DFT results

trigonal TaWC [P3m1], on the lattice of TaNbC | DFT-PBEsol | calculated energy band gap: 0.00 eV
geikielite (MgTiO3) [R-3] | DFT-PBEsol (remark: without LO-TO splitting) | maximum zone-center phonon frequency (no LO-TO splitting): 702 1/cm; vs experiment: highest zone-centre phonon = 714 cm⁻¹ (powder, 293 K, Raman spectroscopy)
NaZnAs [P4/nmm], on the lattice of NaFeAs | LDA (VWN) | calculated E$_{g}$ (direct): 0.680 eV
VTa2C3 [P-3m1] | DFT-r2SCAN | ΔE$_{f}$: -0.65 eV/atom
tetragonal Mg$_{2}$HgSSe$_{2}$ [I-4m2] | PBEsol+D3 | volume: 25.3 Å^3/atom
CsCl-type YIr | PET-OMAD-S (machine-learned potential) | Hill shear modulus: 27.65 GPa | Hill Young's modulus E$_{H}$: 77.62 GPa | elastic modulus C$_{11}$: 144.7 GPa | elastic modulus C$_{12}$: 128.8 GPa | elastic modulus C$_{44}$: 59.21 GPa | ν (Hill average): 0.404
germanium, at 6 GPa | PET-OMAD-S (machine-learned potential) | incompressibility: 92 GPa; vs experiment: Ge (Fd-3m) at ambient pressure: bulk modulus = 77.2 GPa
zinc-blende BP [F-43m] | DFT-PBEsol | calculated energy band gap: 1.12 eV; vs experiment: band gap = 2.0 eV (300 K)
B2 NiAl [Pm-3m] | DFT-PBEsol | elastic modulus C$_{44}$: 128.3 GPa | ν (Hill average): 0.302 | v$_{L}$ (polycrystal): 6.785 km/s | speed of sound (shear waves, polycrystal): 3.617 km/s | Debye characteristic temperature from elastic data: 529.5 K; vs experiment: C44 = 113 GPa (β2 (CsCl type), single crystal, 298 K), Poisson's ratio = 0.313 (298 K)
antifluorite potassium telluride | DFT-PBEsol (remark: doubtful) | hole conductivity effective mass (directional harmonic mean): 8.447 m_0
hexagonal lead(II) sulfide [P6$_{3}$/mmc] | SCAN | volume: 32.1 Å^3/atom; vs experiment: PbS (Fm-3m): volume = 26.15 Å³/atom (diffraction)
rhombohedral ordered In$_{0.5}$Al$_{0.5}$N [R3m], -1.5% biaxial strain in the (0001) plane | DFT-PBE | calculated E$_{g}$ (direct): 0.791 eV; vs experiment: In0.5Al0.5N (alloy, wurtzite, P63mc): optical gap = 2.56 eV (film, sputtered on sapphire, degenerate n-type 10^20-10^21 cm-3, Burstein-Moss shifted)
hexagonal osmium [P6$_{3}$/mmc] | DFT-PBEsol | electronic density of states near the Fermi level (within about 0.2 eV): 0.588 states/eV per atom | average band velocity magnitude at E$_{F}$: 8.015 10⁵ m/s | Drude ħω_p (rms average over x, y and z): 8.589 eV | in-plane Drude plasma frequency: 8.087 eV | unscreened plasma frequency along c: 9.514 eV | product of resistivity and electron mean free path, averaged over directions: 5.489 10⁻¹⁶ Ω m²
cubic niobium monocarbide, +0.75% uniaxial strain along [001] | MEAM (force field) | strain-induced change in total energy: 0.828 meV per atom | uniaxial stress (+ tensile, − compressive): 2.958 GPa
trigonal ordered Ge$_{0.75}$Si$_{0.25}$ [P3m1], -4.5% biaxial strain in the (0001) plane | DFT-PBEsol | volume: 20.4 Å^3/atom
rutile magnesium fluoride [P4$_{2}$/mnm] | DFT-PBE | volume: 11.3 Å^3/atom; vs experiment: volume = 10.87 Å³/atom (diffraction)
rhombohedral ordered Mg$_{0.5}$Hg$_{0.5}$Se$_{0.5}$Te$_{0.5}$ [R3m] | DFT-PBEsol | D$_{calc}$: 5.878 g/cc | average distance from each atom to its closest neighbor: 2.677 angstrom | a: 4.436 angstrom | unit-cell edge length c: 21.45 angstrom | mean bond length between the Mg site and its 4 nearest neighbours: 2.676 angstrom
rhombohedral calcium metagermanate [R-3c] | DFT-PBE | volume: 14.9 Å^3/atom; vs experiment: CaGeO3 (Pnma): volume = 10.32 Å³/atom (diffraction)
trigonal ZrNb$_{2}$C$_{3}$ [P-3m1] | DFT-PBEsol | electronic density of states near the Fermi level (within about 0.2 eV): 0.314 states/eV per atom | Drude ħω_p (rms average over x, y and z): 5.512 eV | in-plane Drude plasma frequency: 5.575 eV | unscreened plasma frequency along c: 5.385 eV | product of resistivity and electron mean free path, averaged over directions: 11.12 10⁻¹⁶ Ω m² | basal-plane ρλ: 10.95 10⁻¹⁶ Ω m²
delta-titanium dihydride | DFT-r2SCAN | ΔE$_{f}$: -0.54 eV/atom; vs experiment: formation enthalpy = -144 kJ/mol (cubic, 298 K)
tetragonal dizirconium silicide [I4/mcm] | DFT (LDA) | electronic density of states near the Fermi level (within about 0.2 eV): 0.501 states/eV per atom
tetragonal diplatinum silicide, +3% biaxial strain in the (001) plane, other dimensions held | DFT-r2SCAN | basal-plane ρλ: 17.05 10⁻¹⁶ Ω m² | ρλ product along [001]: 6.657 10⁻¹⁶ Ω m² | strain-induced change in total energy: 43.39 meV per atom | direction-averaged in-plane stress σ$_{ip}$ (positive for tension): 13.74 GPa
tetragonal MgAl$_{2}$GeN$_{4}$ [I-4] | PET-OMAD-S (machine-learned potential) | elastic modulus C$_{44}$: 137.2 GPa | ν (Hill average): 0.263 | v$_{L}$ (polycrystal): 8.913 km/s | speed of sound (shear waves, polycrystal): 5.054 km/s | Debye characteristic temperature from elastic data: 750.4 K
zinc-blende ZnS [F-43m] | PET-OMat-S (machine-learned potential) | volume: 20.2 Å^3/atom; vs experiment: volume = 20.51 Å³/atom (diffraction)
YCu [Pm-3m] | DFT-r2SCAN | incompressibility: 75 GPa; vs experiment: bulk modulus = 70.1 GPa (single crystal, from measured single-crystal elastic constants)
rock-salt RbBr [Fm-3m], at 4.5 GPa | GW (G0W0 from PBE) | calculated E$_{g}$ (direct): 7.220 eV; vs experiment: RbBr (rocksalt, Fm-3m) at ambient pressure: band gap = 7.4 eV
NaSbF6 [Fm-3m] | DFT (LDA) | calculated energy band gap: 4.58 eV
L12 VIr$_{3}$ | DFT-PBEsol (remark: without LO-TO splitting) | maximum zone-center phonon frequency (no LO-TO splitting): 185 1/cm
trigonal SrGaGeH [P3m1] | DFT-PBEsol | hole conductivity effective mass (directional harmonic mean): 0.198 m_0 | Hill shear modulus: 42.46 GPa | Hill Young's modulus E$_{H}$: 100.2 GPa | elastic modulus C$_{11}$: 141.6 GPa | elastic modulus C$_{12}$: 33.00 GPa
half-Heusler TaFeSb [F-43m] | WC | elastic modulus C$_{44}$: 80.53 GPa | ν (Hill average): 0.286 | v$_{L}$ (polycrystal): 5.217 km/s | speed of sound (shear waves, polycrystal): 2.857 km/s | Debye characteristic temperature from elastic data: 368.4 K
antifluorite lithium telluride [Fm-3m] | PBEsol+D3(BJ) (remark: without LO-TO splitting) | maximum zone-center phonon frequency (no LO-TO splitting): 333 1/cm
beta-lithium aluminide [Fd-3m], -1% uniaxial strain along [110] | DFT-r2SCAN (remark: doubtful: the k-mesh, or the interpolation on it, may be too coarse) | intrinsic resistivity at 300 K: 37.3 micro-ohm cm; vs experiment: unstrained LiAl (Fd-3m): resistivity = 27 μΩ cm (295 K)